DFT results

DFT (PBEsol) predicts that CoRhAs [P-62m] has a total magnetic moment per atom of 0.4 Bohr magnetons per atom.
Experiment gives unstrained SiO2 (P3121) a volume of 12.58 Å³/atom (diffraction). DFT (PBEsol) predicts that α-quartz SiO2 [P3221] (+0.5% biaxial strain in the (0001) plane) has a volume per atom of 13 Å^3/atom.